DFT results

[r2SCANh] Ta3N5 in No. 63: volume = 12.7 Å³ per atom [measured: volume = 12.82 Å³/atom (diffraction)]
[r2SCAN+rVV10] Sc2Te2S in C2/c: volume = 26.6 Å³ per atom
[r2SCAN+U] CaVO3 in No. 14: volume = 10.8 Å³ per atom
[r2SCAN+rVV10] HoMnPS in No. 156: volume = 21.6 Å³ per atom